Simulation summary

## scheelite SrWO4 in I41/a
HSEsol results
remark: without LO-TO splitting
highest Γ-point phonon frequency: 965 1/cm
experiment: highest zone-centre phonon 921 cm⁻¹ (room-temperature Raman scattering)